With MEAM (force field), we obtain for cubic NbC a bulk modulus K of 341 GPa. Measurements on it find a bulk modulus of 296 GPa.
Calculations on Nb4NaCs3O12 (Im-3m) with DFT-HSE06 yield an electron effective mass m* of 0.41 m₀.
With DFT-PBEsol, we obtain for Be3MgSe4 (P-43m) (-3% biaxial strain in the (001) plane) an atomic volume of 18.5 Å^3/atom.
With DFT-PBEsol, we obtain for ZnCd2MgTe4 (R3m) (-0.75% biaxial strain in the (0001) plane) an electron effective mass m* of 0.09 m₀.
Calculations on Ni4Pt (I4/m) (+2.4% biaxial strain in the (001) plane) with MACE-MPA-0 (machine-learned potential) yield an atomic volume of 12.2 Å^3/atom.
Calculations on In2NAs (R3m) (on the lattice of In2NSb) with DFT-r2SCAN yield a N(E) within ~0.2 eV of E_F of 0.231 states/eV per atom.
Calculations on 1T-PdSe2 with PET-OMAD-S (machine-learned potential) yield a formation energy of -0.33 eV atom⁻¹.
With PET-MAD-S 1.6 (machine-learned potential), we obtain for InB4P5 (R3m) a formation energy of -0.25 eV atom⁻¹.
With r²SCAN+rVV10, we obtain for BiCrO3 (Pm-3m) (remark: not the ground state) a formation energy of -1.76 eV atom⁻¹.
With rVV10, we obtain for C6H16CoN10O8 (P-1) (+3.6% biaxial strain in the (001) plane) an atomic volume of 9.0 Å^3/atom. Measurements on unstrained C6H16CoN10O8 (P-1) find a volume of 8.76 Å³/atom (193 K, diffraction).
With DFT-r2SCAN, we obtain for GaMg3N3 (P63/mmc) a bulk modulus K of 102 GPa.
With DFT-PBEsol, we obtain for K2CsAsO4 (I-42m) (+0.5% uniaxial strain along [110]) (remark: doubtful) a directionally averaged hole effective mass (harmonic mean) of 3.353 m₀.
Calculations on TiZr2MoN2 (Amm2) with PET-OMat-S (machine-learned potential) yield an atomic volume of 14.2 Å^3/atom.
With DFT-r2SCAN, we obtain for Ni4Pt3 (Immm) (spins alternating (110) planes) a N(E) within ~0.4 eV of E_F of 1.346 states/eV per atom, a largest local spin magnetic moment μ_spin of 0.879 μ_B and an E − E(FM start) of 86.69 meV per Ni atom.
Calculations on Nb7Ta4 (P-1) (at 3 GPa) with DFT-r2SCAN yield a longest Ta bond length in the first coordination shell of 2.876 Å and a ΔV/V_0 of -1.549 %.
With DFT-PBEsol, we obtain for MgMnPbF6 (P312) a largest local spin magnetic moment μ_spin of 4.535 μ_B, a magneto-crystalline anisotropy energy per atom (positive values indicate an easy axis) of -0.006 meV per atom, a magnetocrystalline anisotropy constant K (K > 0 for an easy axis) of -0.071 MJ/m³ and a m_L (most magnetic element) of 0.001 μ_B.